First-principles data

Formula & Symmetry & System & Method & Remark & Result & experiment \\
\hline
SrCaIr$_{2}$Al$_{6}$ & Amm2 & - & PBEsol & - & volume 20 Å³/atom & - \\
MgSn$_{2}$PbTe$_{4}$ & P2/m & - & HSE06 & - & calculated band gap 0.3 eV & - \\
In7GaP2As6 & Pmm2 & -1% biaxial strain in the (001) plane & GAM & - & energy relative to the unstrained cell 1.464 meV/atom; mean in-plane stress, positive in tension -0.781 GPa & - \\
Ba$_{2}$N & R$\bar{3}$m & - & rev-vdW-DF2 & - & volume 36 Å³/atom & volume 35.03 Å³/atom (293 K, diffraction) \\
CdHfNbC & P2/m & - & optB88-vdW & doubtful: it includes the strain energy of another functional's geometry & formation energy -0.5 eV/atom & - \\
POBr3 & Pmn21 & on the lattice of POCl3 & DD-PBE0 & - & calculated band gap 6.1 eV & - \\
Cu$_{2}$InAlSSe$_{3}$ & P1 & - & PET-OMAD-S (machine-learned potential) & - & bulk modulus 68 GPa & - \\
CsPdO$_{6}$Br & P312 & - & PBEsol & without LO-TO splitting & highest zone-center phonon frequency 647 cm-1 & - \\
wolframite-type InVO$_{4}$ & - & +2% biaxial strain in the (100) plane, other dimensions held & r2SCAN & - & hole mass (harmonic mean over directions) 1.300 m_e; energy relative to the unstrained cell 9.778 meV/atom; mean in-plane stress, positive in tension 7.325 GPa & - \\
SeF$_{6}$ & Im$\bar{3}$m & at 6 GPa & vdW-DF & - & calculated band gap 2.3 eV & - \\
Ru$_{2}$NiAl$_{3}$ & P4/mmm & - & HSE06 & doubtful: it includes the strain energy of another functional's geometry & formation energy -0.9 eV/atom & - \\
Pt$_{5}$Sn$_{2}$ & P4/mmm & - & SCAN & doubtful: it includes the strain energy of another functional's geometry & formation energy -0.4 eV/atom & - \\
Cs$_{2}$CrF$_{4}$ & I4/mmm & - & MACE-MPA-0 (machine-learned potential) & not the ground state & highest zone-centre vibration of the computed cell 468.9 cm⁻¹ & - \\
LuGaB$_{2}$O$_{6}$ & R$\bar{3}$ & -1.5% biaxial strain in the (0001) plane & HSE06 & - & calculated smallest direct gap 7.124 eV & - \\
CsNaMg$_{2}$P$_{2}$ & P4mm & - & r2SCAN & - & formation energy -0.7 eV/atom & - \\
Zr$_{2}$TiVS$_{8}$ & P$\bar{3}$m1 & - & SCAN & doubtful: it includes the strain energy of another functional's geometry & formation energy -1.5 eV/atom & - \\
Y$_{3}$Sc$_{3}$RhPbSi & P$\bar{6}$ & -3.6% biaxial strain in the (0001) plane & r2SCAN & - & strain normal to the (0001) plane 4.344 % & - \\
NiNbGe$_{2}$ & P4/nmm & spins ferromagnetic & PBEsol & - & lattice constant a 3.655 Å; lattice constant c 8.723 Å; density 8.462 g/cm³; mean distance to the nearest neighbour 2.507 Å & - \\
MnFe8Pd3 & Pmmm & - & r2SCAN & - & bulk modulus 165 GPa & - \\
GaSe & F$\bar{4}$3m & - & PBEsol & - & volume 28 Å³/atom & GaSe (P63/mmc): volume 24.13 Å³/atom (diffraction) \\
SnGe$_{2}$SeTe$_{2}$ & Immm & - & r2SCAN & - & lattice constant a 4.235 Å; lattice constant b 5.979 Å; lattice constant c 12.71 Å; density 6.171 g/cm³; mean distance to the nearest neighbour 2.938 Å & - \\
Ga$_{2}$Al$_{4}$P$_{3}$Sb$_{3}$ & P$\bar{4}$m2 & -1.2% biaxial strain in the (001) plane & PBEsol & - & mean electron effective mass 0.14 m_e & - \\
ZrSnPt$_{2}$Se$_{8}$ & Pm & - & r2SCAN+rVV10 & - & energy relative to the P2/m order -26.43 meV/atom & - \\
CaInF$_{6}$ & Fm$\bar{3}$m & -3% biaxial strain in the (001) plane & r2SCAN & doubtful: the average over energy may be far from the value at the Fermi level itself, and can even change the other way & density of states within about 0.2 eV of the Fermi level 1.796 states/eV per atom & - \\